DFT results

Mn2B2Si (space group Cmmm) by HSE06 => lowest optical phonon at the zone centre (negative if imaginary) 158.6 cm⁻¹
SiSn (space group Amm2) by r2SCAN => density of states within about 0.2 eV of the Fermi level 0.051 states/eV per atom
CdHgBeTe3 (space group Imm2) by BLYP => volume 33.6 Å³ per atom
TaCs2SCl5 (space group I4mm) by PBEsol => bulk modulus 11 GPa
PbZr4Y4Sb3 (space group I4mm) by vdW-DF-C09 (remark: doubtful: it includes the strain energy of another functional's geometry) => formation energy -0.78 eV per atom
Nb2S5 (space group Fdd2) by PBEsol (remark: doubtful) => density 2.945 g/cm³
titanium (space group Pm-3n) by PBEsol+DMFT => largest lasting moment of a d shell in the paramagnet 0.463 μB, largest instantaneous moment of a d shell 1.723 μB, mass enhancement of the quasiparticles 1.354
Nb4AsP3 (space group C2), (001) in-plane biaxial strain of +1.5% by PBEsol => lowest optical phonon at the zone centre (negative if imaginary) 144.0 cm⁻¹
Rb2PtSe2 (space group Immm), on the lattice of Rb2PtS2 by HSE06 => calculated band gap 2.08 eV
Co2YGeAs (space group Fmm2) by HSE06 => calculated band gap 0.00 eV
Zr4Sc (space group I4/m) by PET-OMat-S (machine-learned potential) (remark: without LO-TO splitting) => highest zone-center phonon frequency 186 cm⁻¹
NiPd4 (space group I4/mmm), ε = +2% along [110], all other strain components zero by LDA => density of states within about 0.2 eV of the Fermi level 1.836 states/eV per atom, spin polarisation near the Fermi level -34.77 %, largest spin moment on one atom 0.822 μB
Nb2NiSi2 (space group P4/mbm) by HSE06 (remark: without LO-TO splitting) => highest zone-center phonon frequency 526 cm⁻¹
Fe4HfMg (space group F-43m) by HISS => calculated band gap 0.00 eV
β-gallium sesquiselenide (space group Cc) by LDA => calculated band gap 0.95 eV [measured: band gap 2.28 eV (optical absorption edge)]
Ga2Ag2STe3 (space group C2) by PBEsol => lowest optical phonon at the zone centre (negative if imaginary) 27.79 cm⁻¹